Simulation summary

| compound | symmetry | case | theory | volume [Å³/atom] | expt. |
|---|---|---|---|---|---|
| Au2InPd7Sn2 | Cm, monoclinic | P = 20 GPa | PET-MAD-S 1.6 (machine-learned potential) | 15.0 | - |
| 2H-copper(I) aluminate | P63/mmc, hexagonal | +1.6% [11-20] uniaxial strain | HSE06 | 10.1 | unstrained CuAlO2 (P63/mmc): volume 9.99 Å³/atom (diffraction) |
| Li2CN2 | I4/mmm | - | r²SCAN | 11.7 | volume 11.78 Å³/atom (diffraction) |
| AsBi2Se2 | C2/m, monoclinic | P = 8 GPa | r2SCAN+D3(BJ) | 24.0 | - |
| Ag2NiAu | P4/mmm | at 4.5 GPa | LDA | 14.3 | - |
| HfFePb2O6 | Fm-3m | - | r²SCAN | 12.7 | - |
| C6H2Cl2O4 | P21/c, monoclinic | +1% (001) biaxial strain | r2SCAN+D3(BJ) | 12.2 | unstrained C6H2Cl2O4 (P21/c): volume 12.31 Å³/atom (100 K, diffraction) |
| CaGeIn2O6 | R-3, rhombohedral | R-3 configuration, 20% heteroatomic pairs | r²SCAN | 11.7 | - |